SCAN+rVV10 gives Ir$_{5}$V (Amm2) a density of states within about 0.4 eV of the Fermi level of 0.804 states/eV per atom. LDA gives substitutional lead on the gallium site in Ga$_{2}$Cu$_{2}$Se$_{3}$Te (C2) (1 out of 8) a calculated gap between filled and empty levels of 0.000 eV. r²SCAN predicts that a neutral Al vacancy in Hf2Ti3Al2C3 (R-3m) (40-atom cell, from the pure elements) has a formation energy of 2.96 eV. r²SCAN gives BiInPd$_{2}$Zr$_{2}$ (I$\bar{4}$2d) a calculated band gap of 0.51 eV. r²SCAN predicts that Sc26CdN27 (Fm-3m) has a density of states within about 0.4 eV of the Fermi level of 0.133 states/eV per atom. Stillinger-Weber (force field) gives CdTe (P42/mnm) a volume of 37.3 Å³ per atom. As measured, CdTe (F-43m) has a volume of 34.01 Å³/atom (diffraction). PBEsol gives a neutral tin antisite on the germanium site (site 2 of 3) in SnGe$_{3}$S$_{2}$Se$_{2}$ (R3m) (32 atoms per supercell) a mean outward shift of the defect site's first shell of neighbours of 0.086 Å and a largest shift of a host atom of 0.107 Å. PBEsol gives substitutional antimony on the selenium site in Cs$_{2}$SeF$_{2}$Cl$_{4}$ (I4/mmm) (1 out of 4) a net spin moment of the cell of 1 μB and a largest spin moment on one atom of 0.166 μB.